Computed values

HSEsol predicts that ε-InSe (under an applied pressure of 4 GPa) has a calculated bandgap energy of 1.19 eV. In experiments on InSe (P-6m2) at ambient pressure, the band gap is 1.31 eV (4 K, near-band-edge photoluminescence peak).
BEEF-vdW gives Ag2InSnSb2 [R3m] (-0.75% uniaxial strain along [0001]) a calculated bandgap energy of 0.00 eV.
r2SCAN gives Rb<sub>2</sub>Li<sub>2</sub>ThO<sub>4</sub> [C2/m] (+2.25% (010) biaxial strain) a calculated bandgap energy of 3.98 eV.
HISS gives Nb3B4 [Immm] (+3% shear strain between [010] and [001]) a calculated bandgap energy of 0.00 eV. Measurements on unstrained Nb3B4 (Immm) find a band gap of 0 eV (metallic, no gap).
HISS gives MoNb<sub>2</sub>N<sub>3</sub> [P6<sub>3</sub>/mmc] a calculated bandgap energy of 0.00 eV.
HSE06 predicts that HfRu2Ga [Immm] has a calculated bandgap energy of 0.00 eV.
PBEsol gives Mg<sub>3</sub>Zr [Cmmm] a calculated bandgap energy of 0.00 eV.
GW (G0W0 from HSE06) predicts that Sn<sub>2</sub>PtS<sub>4</sub>Se<sub>2</sub> [C2/m] (-1% (100) biaxial strain) has a calculated bandgap energy of 1.57 eV.
HSE06 predicts that In<sub>2</sub>S<sub>3</sub> [C2/m] (+3% (001) biaxial strain) has a calculated bandgap energy of 1.77 eV. Experimentally, unstrained In2S3 (β, I41/amd) has a band gap of 2.0 eV (direct).
HSE03 gives InZnAs<sub>2</sub> [P2/m] (keeping the InAuAs<sub>2</sub> lattice) a calculated bandgap energy of 0.00 eV.
HSE06 predicts that Al<sub>3</sub>P<sub>2</sub>As [P3m1] (+0.75% (0001) biaxial strain) has a calculated bandgap energy of 2.10 eV.
HSE06 predicts that RbMgCl3 [Pm-3m] (-0.5% biaxial strain in the (110) plane) has a calculated bandgap energy of 5.68 eV.
DD-r2SCANH predicts that t-LaNbO<sub>4</sub> has a calculated bandgap energy of 6.71 eV. In experiments on LaNbO4 (monoclinic fergusonite, C2/c), the band gap is 4.35 eV (powder, UV-vis diffuse reflectance).
DD-r2SCANH+SOC predicts that La<sub>2</sub>Te<sub>3</sub> [R-3c] has a calculated bandgap energy of 2.41 eV. As measured, La2Te3 (I-43d) has a band gap of 1.4 eV.
r2SCAN predicts that YPd<sub>2</sub>AlGa<sub>2</sub> [P-3m1] has a calculated bandgap energy of 0.00 eV.
r2SCAN+D3(BJ)-ATM gives InPOTeSe<sub>2</sub> [P1] a calculated bandgap energy of 1.69 eV.
HSE06 predicts that Nb<sub>4</sub>Mo [I4/m] (+0.5% (001) biaxial strain) has a calculated bandgap energy of 0.00 eV.
PBEsol+DMFT gives V<sub>2</sub>CO [I4<sub>1</sub>/amd] (keeping the Ti<sub>2</sub>CO lattice) a calculated bandgap energy of 0.00 eV.
LC-ωPBE predicts that Cs2ThI4Br2 [C2/m, No. 12] has a calculated bandgap energy of 9.04 eV.
WC gives KNaOsO<sub>4</sub> [I-4] a calculated bandgap energy of 1.12 eV.
revPBE0 predicts that BaVF<sub>6</sub> [R-3m] has a calculated bandgap energy of 4.12 eV.
PBEsol gives Y<sub>6</sub>WO<sub>12</sub> [R-3] (uniaxially strained by +2.4% along [0001]) a calculated bandgap energy of 3.12 eV.
r2SCANh gives Sn<sub>3</sub>S<sub>5</sub>Se [R3] a calculated bandgap energy of 2.14 eV.
revPBE0 gives TiNH [F-43m] a calculated bandgap energy of 1.99 eV.